Simulation summary

| Formula | Symmetry | System | Method | Remark | Result | lab value |
|---|---|---|---|---|---|---|
| HgZn4S3Te2 | Imm2, #44 | - | Stillinger-Weber (force field) | without LO-TO splitting | top zone-centre optical mode 438 cm⁻¹ | - |
| KBr2Cl | R-3m, #166 | - | DFT (PBEsol) | doubtful | directionally averaged hole effective mass (harmonic mean) 1.940 mₑ | - |
| Sr2CrNbO6 | C2/m | +3% uniaxial strain along [010], other dimensions held | BEEF-vdW | not the ground state | calculated Eg 0.96 eV | unstrained Sr2CrNbO6 (Fm-3m): band gap 2.36 eV (diffuse reflectance) |
| ZnAl2SnO6 | R3, #146 | - | QSGW | - | calculated smallest direct gap 6.158 eV | - |
| Na4Au2PBi | Amm2, #38 | - | hybrid DFT (HSE06) | - | calculated smallest direct gap 0.715 eV | - |
| Sr2Zn2Sb2O | P63/mmc, #194 | - | PET-OMAD-S (machine-learned potential) | - | polycrystalline shear modulus in the Voigt-Reuss-Hill approximation 30.27 GPa; Young's modulus (Voigt–Reuss–Hill average) 76.39 GPa; elastic stiffness coefficient c11 99.52 GPa; elastic stiffness coefficient c12 45.85 GPa; elastic stiffness coefficient c13 30.58 GPa; elastic stiffness coefficient c33 76.34 GPa | - |
| LiCuGa2Se3S | P1, #1 | - | HSEsol | - | incompressibility 59 GPa | - |
| KCuCl2 | I-42d, #122 | (001) in-plane biaxial strain of +1.5%, no out-of-plane cell relaxation | DFT (PBEsol) | doubtful | mean high-frequency relative permittivity 3.441; n∞ (orientational average) 1.855 | - |
| InCu | P63/mmc | - | SOGGA | - | DOS within ~0.2 eV of EF 0.437 states/eV per atom; Fermi-surface average of vF 10.37 10⁵ m/s | - |
| tetragonal PdO | P42/mmc, #131 | under uniaxial strain of +3% in the [001] direction | OFR2 | - | atomic volume 12.4 Å³ per atom | unstrained PdO (P42/mmc): volume 12.23 Å³/atom (diffraction) |
| Si2S3O | C2, #5 | - | GW (G0W0@r²SCAN) | - | calculated Eg 5.34 eV | - |
| V3N | P6322, #182 | - | PBEsol+DMFT | - | maximum PM-phase persistent d-shell moment 0.247 μB; maximum instantaneous local moment of a d shell 1.866 μB; quasiparticle mass renormalisation 1.349 | - |
| Sc2CuAl3 | P-6m2 | - | hybrid DFT (HSE06) | - | calculated Eg 0.00 eV | - |
| Sn2Ge5C | Cmm2, #35 | - | DFT (LDA) | - | lowest Γ-point phonon frequency excluding acoustic modes (imaginary reported as negative) 67.63 cm⁻¹ | - |
| CaCu2SiO4 | I-42m, #121 | - | DFT (PBEsol) | - | lowest Γ-point phonon frequency excluding acoustic modes (imaginary reported as negative) -46.25 cm⁻¹ | - |
| Al6PAs2Sb3 | P3m1 | +1.5% biaxial strain in the (0001) plane, other dimensions held | DFT (r2SCAN) | - | calculated smallest direct gap 0.650 eV | - |